First-principles data

| Crystal | Symmetry | Case | observed | Functional | Result |
|---|---|---|---|---|---|
| half-Heusler ZrNiSn | F-43m | (110) surface, 8.6 Å film | - | DFT (LDA) | E_vac − EF 4.2 eV |
| NbWS2Se2 | Pm, monoclinic | selenium-site arsenic (site 4 of 4), with 25% arsenic | - | GFN1-xTB (tight binding) | DOS within ~0.4 eV of EF 0.598 states/eV per atom |
| BiCuSeO | P4/nmm, tetragonal | - | a = 3.921, c = 8.913 Å (ZrCuSiAs-type tetragonal, powder, XRD refinement) | DFT-r2SCAN | lattice parameter a 3.921 angstrom; c-axis length 9.026 angstrom |
| Sn3Se2S4 | P-1, triclinic | two-dimensional (2D) nanosheet, 2 ML | - | r2SCAN+D3(BJ) | conduction band minimum below the vacuum level 5.2 eV |